First-principles data

Within r2SCAN, Ba₂₄GeO₃₂Sr₇ [R3m] is found to have a volume of 20.4 Å³/atom.

Within r2SCAN+U+rVV10, orthorhombic O₄PV [Cmcm] is found to have a volume of 10.6 Å³/atom. In experiments on it, the volume is 10.65 Å³/atom (diffraction).